DFT results

DFT (r2SCAN) run on ThFe2P2 (#139) finished: largest site-resolved magnetic moment = 0.90 Bohr magnetons, magnetisation μ0M = 0.00 T, absolute DOS spin polarization at EF = 0.0 %, energy of the lowest non-ferromagnetic order relative to the ferromagnetic state = -154 meV per magnetic atom
hybrid DFT (HSE06) run on LiHCl2 (#31) finished: net magnetic moment μ = 0.00 μB/atom
isotropic Eliashberg theory in PBEsol run on LaPdIn2 (#63) finished: superconducting transition temperature from isotropic Eliashberg theory = 3.2 K
hybrid DFT (HSE06) run on HfTiCl4 (Pmn21) finished: computed minimum vertical gap between the valence and conduction bands = 1.07 eV
hybrid DFT (HSE06) run on AlGeO3 (#162) finished: computed VBM–CBM gap = 5.13 eV
r2SCAN+rVV10 run on Sr(SCN)2 (#12) finished: cell volume per atom = 19.4 Å3/atom; vs observed: Sr(SCN)2 (C2/c): volume = 19.12 Å³/atom (diffraction)
phonons alone in r2SCAN, at 300 K run on LiIr3 (#44) finished: electron λ_mfp (300 K, r2SCAN) = 6.1 nm
DD-r2SCANH with spin-orbit coupling run on Rb2(NO2)Br (#38) finished: DD-r²SCANH direct–fundamental gap difference Eg,dir − Eg = 0.09 eV
DFT (PBEsol) run on ordered RaSr0.5Ca0.5 (#216) finished: electron-phonon-coupling-weighted log-average phonon energy = 4.0 meV, λ × mean-squared phonon energy = 13 meV²
r2SCAN, of the electrons alone, at long wavelengths run on SeO2 (Ama2) finished: refractive index = 1.944, linear birefringence = 0.418; vs observed: SeO2 (P42/mbc): refractive index = 1.76 (at 589 nm), size of the birefringence = 0.03 (at 589 nm)
r2SCAN+rVV10 run on TlCuTe (#62) finished: ρ = 9.07 g/cm^3, energy relative to competing phases = 51 meV/atom, cohesive energy = 3.16 eV atom⁻¹
DFT (r2SCAN) run on (NH4)2NaGaF6 (#225) finished: net magnetic moment μ = 0.00 μB/atom
DFT (r2SCAN) run on Ba4AlSi3 (Pmc21) finished: net magnetic moment μ = 0.05 μB/atom
DFT (r2SCAN) run on Mn2SnS4 (#65) finished: electron DOS mass = 0.53 mₑ, smallest principal value of the conduction-band effective mass tensor = 0.38 mₑ, maximum directional electron effective mass = 0.60 mₑ, vertical energy gap from the conduction band edge to the next band up = 1.75 eV, m*_DOS,h = 0.95 mₑ, minimum eigenvalue of the hole effective-mass tensor = 0.35 mₑ
DFT (LDA) run on Zr4TiTe4 (#87) finished: ρ = 7.34 g/cm^3, total density of states (TDOS) at EF = 0.62 per eV per atom
hybrid DFT (HSE06) run on CaIrO3-type Al2O3 finished: computed VBM–CBM gap = 6.49 eV; vs observed: Al2O3 (sapphire, R-3c): band gap = 9.0 eV
AMSET without the carriers' screening of phonons (r2SCAN's bands fitted to HSE06's, with spin-orbit coupling) run on LiScTe2 (#166), temperature: 600, bands: hse06, carriers: electrons, doping: 19 finished: AMSET-calculated electron mobility μe at 600 K = 18 cm²/(V s), electron mobility μe at 600 K along the second-highest-mobility axis (AMSET) = 21 cm²/(V s), polar optical phonon (POP) fraction of intrinsic electron scattering at 600 K = 98 %, 1/τ_POP (electrons, pure crystal, 600 K) = 182.8 per ps, AMSET-calculated mobility at 600 K for an electron concentration of 10¹⁹ cm⁻³ = 17 cm²/(V s), electron conductivity σn at 600 K (10¹⁹ electrons/cm³, AMSET) = 27 S/cm
DFT (PBEsol) run on BaIr2Ge2 (#139) finished: ΔEf = -0.62 eV atom⁻¹
r2SCAN, averaged at 300 K run on InGeO3 (#162) finished: direction-averaged hole mass = 0.73 mₑ
DFT (r2SCAN) run on Sr3Au2Te2 (#166) finished: ΔEf = -1.49 eV atom⁻¹
a calculation of effective masses (r2SCAN on HSE06's structure, without spin-orbit coupling) run on RbLaO2 (#166) finished: minimum eigenvalue of the hole effective-mass tensor = 1.84 mₑ, maximum eigenvalue of the hole effective-mass tensor = 3.02 mₑ, energy separation between the highest and second-highest valence bands at the VBM k-point = 0.03 eV, minimum energy separation to the next conduction band for states near the CBM = 1.73 eV, minimum splitting between the top two valence bands near the VBM = 0.00 eV
DFT (r2SCAN) run on Y2C electride (#166) finished: computed VBM–CBM gap = 0.00 eV; vs observed: band gap = 0 eV (metallic, no gap)
DFT (r2SCAN) run on Zr2Co3Ni (#166) finished: cell volume per atom = 14.0 Å3/atom
DFT (r2SCAN) run on GdHfH4 (P4/mmm) finished: cell volume per atom = 10.2 Å3/atom